Calculated properties

Sc2Hf3S9 (P-3m1) | r²SCAN+rVV10 | mean atomic volume: 22.6 Å³/atom
Be2Fe (P6_3/mmc, #194) | r²SCAN | mean atomic volume: 8.6 Å³/atom
Tc6Ni3Pd5 (P-6) | r²SCAN | mean atomic volume: 13.6 Å³/atom
WCdSr2O6 (P2_1/c, #14) | r²SCAN+rVV10 | mean atomic volume: 13.5 Å³/atom
SnFe3 (Pm-3m, #221) | r²SCAN | mean atomic volume: 14.0 Å³/atom [observed: SnFe3 (P63/mmc): volume 13.98 Å³/atom (diffraction)]
AlLiKRbAs2 (C2/m, #12) | HSE06+D3 | mean atomic volume: 23.9 Å³/atom
Mg5PbAg12Ge6Se24 (P1, #1) | HSEsol | mean atomic volume: 25.4 Å³/atom
Ir2AlO6 (Pbcn, #60) | r²SCAN | mean atomic volume: 9.9 Å³/atom
TiHfGe2AsTe (P4/nmm, #129), no spin | r²SCAN+rVV10 | mean atomic volume: 19.5 Å³/atom
Au17Zr36BC18 (P-6m2, #187) | r²SCAN | mean atomic volume: 16.9 Å³/atom
GaCoFe14 (Cmmm, #65) | r²SCAN | mean atomic volume: 11.8 Å³/atom
AlInSiO5 (Pnma, #62) | r²SCAN | mean atomic volume: 11.4 Å³/atom
Zn8MgAs2Se6 (Imm2, #44) | r²SCAN+rVV10 | mean atomic volume: 22.1 Å³/atom
IrAl2O6 (P4_2/mnm, #136) | r²SCAN | mean atomic volume: 9.5 Å³/atom
BiLu2O2 (I4/mmm, #139) | r²SCAN+rVV10 | mean atomic volume: 18.7 Å³/atom
Nb6Ta6Cu13O36 (C2/m, #12) | r²SCAN | mean atomic volume: 13.8 Å³/atom